DFT results

Cd4TeS3 (P-43m) by PET-OMat-S (machine-learned potential) → isotropic shear modulus μ (Hill approximation) 15.38 GPa, E_Hill 41.62 GPa, mixing energy relative to CdTe and CdS in the F-43m structure 28.61 meV/atom, polycrystalline Poisson's ratio ν (Hill average) 0.353, polycrystalline longitudinal sound velocity 3.717 km s⁻¹, transverse acoustic velocity v_T in polycrystalline form 1.772 km s⁻¹
Ir3CoCu2Al6 (Amm2) by GGA-PBEsol → length of lattice vector a 5.889 Å, lattice parameter b 4.182 Å, c 12.57 Å
wurtzite CdSe (P63mc), (10-10) slab, 7.6 Å slab by GGA-PBE → calculated bandgap 1.33 eV; vs measured: bulk CdSe (P63mc): band gap = 1.7 eV (bulk)
Ag6InSn (P4/mmm), Al_Sn, on 1 of 4 sublattice sites by GGA-PBEsol (remark: doubtful) → density of states N(E) averaged over approximately E_F ± 0.4 eV 0.293 states/eV per atom
ordered Ge0.125Si0.875 (Pm), neutral V_Si (site 3 of 7), calculated in a cell of 32 atoms by r²SCAN (remark: doubtful: the moment doesn't fit the electron count, so bands are partly filled on this k-mesh) → net spin magnetic moment per cell 1.856 Bohr magnetons, largest atomic spin magnetic moment 0.219 Bohr magnetons
NiAs-type CrSb (P63/mmc), (10-10) surface, 7.0 Å film by DFT-LDA → density of states N(E) averaged over approximately E_F ± 0.2 eV 0.511 states/eV per atom, largest atomic spin magnetic moment 3.280 Bohr magnetons
Ga3Al3P4Sb2 (Pmm2), Te substituting for Sb (next to 4 Ga), 1 in 4 by GGA-PBEsol → energy of substitution 0.39 eV
Zr2VCoH6 (Amm2), Mo_Zr (site 2 of 2), on 1 of 6 sublattice sites by GGA-PBE → density of states N(E) averaged over approximately E_F ± 0.4 eV 0.435 states/eV per atom, electron spin polarization in an energy window around E_F -7.13 %, net spin magnetic moment per cell 1.676 Bohr magnetons, largest atomic spin magnetic moment 0.690 Bohr magnetons
AuCu2 (P-3m1), neutral Au vacancy, 27-atom cell, Cu-rich by PET-OMat-S (machine-learned potential) → formation energy E_f 0.61 eV
BaAgBi (P63/mmc) by SevenNet-l3i5+D3(BJ) (machine-learned potential) → formation enthalpy -0.66 eV atom⁻¹
zinc blende ZnO by vdW-DF → cell volume per atom 12.9 Å³/atom; vs measured: ZnO (P63mc): volume = 11.90 Å³/atom (293 K, diffraction)
Ge2BiSb3Te8 (Pm), 2D form, 1L by DFT-LDA (remark: doubtful) → valence band maximum below the vacuum level 4.81 eV